Calculated properties

As measured, GaSb (zincblende, F-43m) has a bulk modulus of 56.35 GPa (single crystal, 300 K). With PBEsol, we obtain for 2H-GaSb a K$_0$ of 52 GPa.
Calculations on ScTaO4 (space group Cmmm) with MACE-MPA-0 (machine-learned potential) yield a K$_0$ of 187 GPa.
With PET-OMat-S (machine-learned potential), we obtain for AgCuAl (space group I4mm) a K$_0$ of 107 GPa.
Experimentally, Pb (Fm-3m) at ambient pressure has a bulk modulus of 45.8 GPa (cast). Calculations on Pb (space group Fd$\bar{3}$m) (at 1.5 gigapascals) with PBE yield a K$_0$ of 32 GPa.
When ZnTe (F-43m) is measured, the bulk modulus is 51 GPa. Calculations on wurtzite ZnTe with LDA yield a K$_0$ of 50 GPa.
Calculations on Li$_5$HfNAs$_2$ (space group P4/mmm) with MACE-MPA-0 (machine-learned potential) yield a K$_0$ of 74 GPa.
Calculations on CoRh (space group P$\bar{6}$m2) with MACE-MPA-0 (machine-learned potential) yield a K$_0$ of 226 GPa.
As measured, Cu (Fm-3m) has a bulk modulus of 140 GPa (cold-drawn). Calculations on fcc Cu with r2SCAN yield a K$_0$ of 162 GPa.